Calculated properties

- YSc2N3 in P-3m1, +1.6% uniaxial deformation along [1-100], cell otherwise fixed: DFT (PBE) calculated band gap 0.00 eV
- orthorhombic SrSnO3 in Pnma, -1% uniaxial strain along [010]: DFT (PBE) conduction-band effective mass 0.40 m_0
- Ba2SnTiO6 in Fm-3m, +1% biaxial strain in the (001) plane: DFT (PBE) E_strain 2.225 meV atom⁻¹, avg. in-plane stress (+ = tension) 2.758 GPa
- orthorhombic SrH2, (001)-plane biaxial strain: -3.6%, cell clamped out of plane: DFT (PBE) (remark: without LO-TO splitting) highest optical phonon frequency at Γ 1102 cm-1
- SnSi4 in R3m, -2.4% biaxial strain in the (0001) plane: GFN1-xTB (tight binding) volume 23.0 Å3/atom
- AgHgIn6 in P-6m2, -1.5% biaxial strain in the (0001) plane: DFT (PBE) DOS near EF (about ±0.2 eV) 0.418 states/eV per atom, E_strain 2.383 meV atom⁻¹, avg. in-plane stress (+ = tension) -0.860 GPa
- CaCdHg6S8 in P-42m, under 2 GPa pressure: DFT (PBE) relative change in volume ΔV/V0 -3.674 %
- Zr3Ge3N8 in C2: SevenNet-l3i5 (machine-learned potential) heat of formation -0.66 eV/atom
- stannite Cu2CdSnSe4: DFT (PBEsol) volume 24.0 Å3/atom [experiment: volume 24.26 Å³/atom (diffraction)]
- ordered In0.2Al0.8As0.2Sb0.8 in R3m, fixed InGa4AsSb4 cell: AM05 calculated band gap 0.00 eV
- insoluble anhydrite (CaSO4), (100)-plane biaxial strain: +1%, cell clamped out of plane: DFT (PBEsol) E_strain 0.907 meV atom⁻¹, avg. in-plane stress (+ = tension) 1.711 GPa
- MoSeTe in C2/m: DFT (LDA) (remark: doubtful: it includes the strain energy of another functional's geometry) energy relative to the ordered Pm structure 6.482 meV atom⁻¹
- VW3Si8 in Immm: BLYP (remark: doubtful: the average over energy may be far from the value at the Fermi level itself, and can even change the other way) DOS near EF (about ±0.4 eV) 0.247 states/eV per atom
- ordered In0.75Ga0.25Se in I422, under 0.5 GPa pressure: PET-OMat-S (machine-learned potential) volume 27.2 Å3/atom
- Co in Fm-3m: DFT (PBE) volume 10.9 Å3/atom [experiment: volume 11.17 Å³/atom (diffraction)]
- Y2O3 in P21/m: PBE0@PBE calculated Eg^dir 5.344 eV [experiment: Y2O3 (Ia-3): band gap 5.5 eV]
- Cd2BiTaO6 in R-3: LAK (remark: doubtful) directional harmonic mean hole mass ⟨1/mh*⟩⁻¹ 0.745 m_0
- Pb2BiTaO6 in Pmm2: r2SCAN+rVV10 volume 16.5 Å3/atom
- orthorhombic SrZrO3 in Pnma: MACE-MPA-0 (machine-learned potential) total energy with respect to the Imma structure -5.13 meV atom⁻¹
- Cd7S2Se5 in R-3m: DFT (PBEsol) volume 21.8 Å3/atom
- Ti2HfO5 in Cm, +2.4% biaxial strain in the (001) plane, other dimensions held: GFN1-xTB (tight binding) calculated band gap 0.00 eV
- ZrNbN2 in P4/mmm, -1% uniaxial strain along [110]: PET-OMat-S (machine-learned potential) (remark: without LO-TO splitting) highest optical phonon frequency at Γ 497 cm-1
- BeZnSeTe in P3m1, biaxially strained by +1.5% in the (0001) plane: optB88-vdW E_strain 1.718 meV atom⁻¹, avg. in-plane stress (+ = tension) 1.055 GPa
- antiperovskite Mn3ZnC, AFM, alternating (111) planes: DFT (PBE) net magnetization 0.00 Bohr magnetons per atom [experiment: Mn3ZnC (cubic perovskite, Pm-3m): saturation moment per atom 0.942 μB (ferromagnetic cubic phase, extrapolated from 231 K)]